Calculated properties

Task: estimate the DFT (r2SCAN) result for RTP (rubidium titanyl phosphate).
Answer: atomization energy per atom 5.71 eV atom⁻¹

Task: estimate the r²SCAN0 result for chalcopyrite copper gallium sulfide [I-42d, #122] (remark: the highest of several in any direction).
Answer: LO phonon frequency at Γ 410 1/cm

Q: What does B3LYP give for Co2SiO4 [Pnma]?
A: The μ_spin(Co) is 2.62 Bohr magnetons.
In the lab, Co2SiO4 (Pnma) shows an ordered moment of 3.9 μB (for Co, 4.2 K, Co1 (4a) site, neutron diffraction).

Task: estimate the LAK result for LuPd3 [Pm-3m, #221].
Answer: atomic volume 17.8 A^3/atom
When it is measured, the volume is 16.43 Å³/atom (diffraction).

Q: What does DFT (r2SCAN) give for orpiment (arsenic trisulfide)?
A: The longitudinal wave velocity vl is 2.81 km/s, the transverse sound velocity is 1.63 km/s and the Debye temperature θD is 156 K.
In experiments on As2S3 (amorphous), the longitudinal speed of sound is 2.6 km/s (298 K), the transverse speed of sound is 1.49 km/s (290 K) and the Debye temperature is 165 K (low-temperature limit).

Q: What does revPBE+D3 give for B4C [Cm]?
A: The formation energy per atom is -0.10 eV atom⁻¹.
As measured, B4C (R-3m) has a formation enthalpy of -71 kJ/mol (298 K).

Task: estimate the DFT (r2SCAN) result for γ-titanium aluminide [P4/mmm, #123].
Answer: atomic volume 16.1 A^3/atom

Q: What does DFT (r2SCAN) give for antifluorite potassium selenide [Fm-3m, #225]?
A: The length of lattice vector a is 7.688 Å.
Experiment gives it a = 7.692 Å (antifluorite).